We ran r2SCAN+rVV10 on chalcopyrite cadmium tin arsenide in I-42d, tetragonal (-1% biaxial strain in the (100) plane) and found that its calculated energy band gap is 0.0 eV. When unstrained CdSnAs2 (chalcopyrite, I-42d) is measured, the band gap is 0.26 eV (0 K).
We ran HSEsol on ZrHfCa₂Sb₄ in P2/m, monoclinic and found that its calculated energy band gap is 0.0 eV.
We ran PBEsol on Al₄WTi₃ in C2/m, monoclinic and found that its calculated energy band gap is 0.0 eV.
We ran OFR2 on PtPdSb₂ in P-3m1, trigonal and found that its calculated energy band gap is 0.0 eV.
When CdBeSe₂ in Pmc2₁, orthorhombic is calculated with LDA, the calculated energy band gap is 1.4 eV.
When B1 hafnium nitride (+1% biaxial strain in the (111) plane) is calculated with HSE06, the calculated energy band gap is 0.0 eV. When unstrained HfN (Fm-3m) is measured, the band gap is 0 eV (a metal, no gap).
We ran HSE12s on Zn₂IrSr in R3m, rhombohedral and found that its calculated energy band gap is 0.0 eV.
We ran HISS on In₂NAs in Pmc2₁, orthorhombic and found that its calculated energy band gap is 0.0 eV.
When Zn₂MgSeTe₂ in Imm2, orthorhombic (+6.75% shear strain between [100] and [010]) is calculated with HSE06, the calculated energy band gap is 2.5 eV.
We ran OFR2 on Heusler SnCo₂Sc (at 10 GPa) and found that its calculated energy band gap is 0.0 eV.
We ran HSE12+SOC on HfTiCAs in P6₃mc, hexagonal (on the lattice of TiNbCAs) and found that its calculated energy band gap is 0.0 eV.
When In3Al2Ga2SbAs6 in Cm is calculated with HSE06, the calculated energy band gap is 0.7 eV.
We ran GW (G0W0 from HSE06) on zinc oxide in P3m1, trigonal (-2.4% biaxial strain in the (0001) plane) and found that its calculated energy band gap is 3.0 eV. Experimentally, unstrained ZnO (wurtzite, P63mc) has a band gap of 3.37 eV.
We ran HSEsol on SnAu₂ in I4/mcm, tetragonal and found that its calculated energy band gap is 0.0 eV.
When PbZn4Te2Se3 in Cm (on the lattice of PbCd4Te2Se3) is calculated with evGW@r2SCAN, the calculated energy band gap is 2.3 eV.
We ran HSE12s on SnPd₅ in C2/m, monoclinic (+1.5% biaxial strain in the (010) plane) and found that its calculated energy band gap is 0.0 eV.
When Au4Zr2Se3S3 in Cm is calculated with vdW-DF2, the calculated energy band gap is 0.5 eV.
We ran optB86b-vdW on Al₂In in I4/mmm, tetragonal and found that its calculated energy band gap is 0.0 eV.
We ran HSE06 on Ti3Ni2Zn3 in P-62m and found that its calculated energy band gap is 0.0 eV.
We ran MVS on Sn₇C in Pmm2, orthorhombic (+1.5% uniaxial strain along [001], other dimensions held) and found that its calculated energy band gap is 0.0 eV.
We ran r2SCAN on LuAcS₃ in Cmcm, orthorhombic (on the lattice of AcLuSe3) and found that its calculated energy band gap is 1.6 eV.
We ran r2SCAN on Ni₂V₃ in I4/mmm, tetragonal and found that its calculated energy band gap is 0.0 eV.
When Mo2WTiSi4 in Pmm2 is calculated with HSE06, the calculated energy band gap is 0.0 eV.
We ran HSE06 on Sn₄SrBaAs₄ in P2/m, monoclinic (on the lattice of BaSrGe4As4) and found that its calculated energy band gap is 0.0 eV.
We ran HSE06 on Bi₂SmO₄Br in P4/mmm, tetragonal and found that its calculated energy band gap is 0.0 eV.
We ran HSE06+D3(BJ) on WSTe in R3m (+2% biaxial strain in the (0001) plane, other dimensions held) and found that its calculated energy band gap is 0.6 eV.
We ran HSE06 on RuTaAs in F-43m, cubic (+3% biaxial strain in the (111) plane) and found that its calculated energy band gap is 1.1 eV.
When gamma-Si3N4 in Fd-3m (+2.4% uniaxial strain along [001]) is calculated with GFN1-xTB (tight binding), the calculated energy band gap is 4.3 eV. When unstrained Si3N4 (Fd-3m) is measured, the band gap is 4.85 eV (powder, soft X-ray emission and absorption).
We ran GW (G0W0 from HSE06) on wurtzite AlAs in P63mc (+1.2% uniaxial strain along [0001]) and found that its calculated energy band gap is 2.6 eV. Experiment gives unstrained AlAs (cubic, F-43m) a band gap of 2.16 eV (indirect).
When Fe₂SrPAs in I4mm, tetragonal is calculated with LDA, the calculated energy band gap is 0.0 eV.
When Be2Si2Bi3Sb in C2 is calculated with HSE06, the calculated energy band gap is 0.7 eV.
When Sr₃BaTe₄ in P4/mmm, tetragonal is calculated with PBE0+SOC, the calculated energy band gap is 2.7 eV.